Calculated properties

* tetragonal BNT (P4mm): GLLB-SC calculated smallest direct gap 4.513 eV [experiment: Bi0.5Na0.5TiO3 (rhombohedral perovskite, R3c): band gap = 3.3 eV]
* hexagonal indium gallium aluminum oxide In2GaAlO6 (P-6m2): PBE calculated smallest direct gap 1.803 eV
* trigonal Zn2SeTe (P3m1): HSE06 calculated smallest direct gap 1.674 eV [experiment: ZnSe0.5Te0.5 (alloy, F-43m): band gap = 2.3 eV]
* rhombohedral scandium gallium aluminum oxide ScGa2AlO6 (R3), -1% biaxial strain in the (0001) plane: PBEsol0 calculated smallest direct gap 6.951 eV
* ZnSiN2 (P3m1), at 3 GPa: HSE06@PBE calculated smallest direct gap 2.163 eV
* tetragonal strontium hafnium titanium oxide Sr3HfTi2O9 (P4/mmm): HSE06 calculated smallest direct gap 3.562 eV
* trigonal lead zinc sulfide PbZnS2 (P3m1), on the lattice of PbCdS2: HSE06 calculated smallest direct gap 2.388 eV
* tetragonal strontium zirconium titanium oxide Sr3ZrTi2O9 (P4/mmm): TPSS calculated smallest direct gap 2.300 eV